cubic ZrW2O8 (P213) | HSE06, corrected for spin-orbit coupling | theoretical Eg (direct): 5.31 eV; vs measured: band gap 4.0 eV
orthorhombic LaGaO3 (Pnma), with r2SCAN cell and atomic positions | G0W0 from r2SCAN, plus r2SCAN's shift by spin-orbit coupling | theoretical Eg (direct): 5.97 eV; vs measured: band gap 4.4 eV (orthorhombic perovskite)
K2CuGa3Se6 (C2/c) | r2SCAN+D3 | theoretical Eg (direct): 1.69 eV
forsterite (Mg2SiO4) (Pnma) | BLYP | theoretical Eg (direct): 4.73 eV; vs measured: optical gap 7.5 eV (forsterite, single crystal, onset of absorption, possibly excitonic, band gap may be higher, optical transmission)
pyrite-type RuSe2 | r2SCAN+D3 | theoretical Eg (direct): 0.80 eV
beta-PbO2 (P42/mnm) | B3LYP | theoretical Eg (direct): 0.31 eV
Mn2Mo3O8 (P63mc), lattice parameters and atomic positions from r2SCAN+U | HLE17 | theoretical Eg (direct): 1.67 eV
alpha-CaSiN2 | DFT-PBEsol | theoretical Eg (direct): 3.49 eV; vs measured: optical gap 4.16 eV (orthorhombic, approximate value, diffuse reflection spectrum)
MgO, with r2SCAN cell and atomic positions | QSGW with the vertex | theoretical Eg (direct): 8.73 eV; vs measured: band gap 7.8 eV (magnesia)
orthorhombic BeSiN2 (Pna21) | BEEF-vdW | theoretical Eg (direct): 5.63 eV
WCl6 (R-3) | LAK | theoretical Eg (direct): 2.08 eV
In(OH)3 (R-3) | optB86b-vdW | theoretical Eg (direct): 2.95 eV; vs measured: In(OH)3 (Im-3): band gap 5.17 eV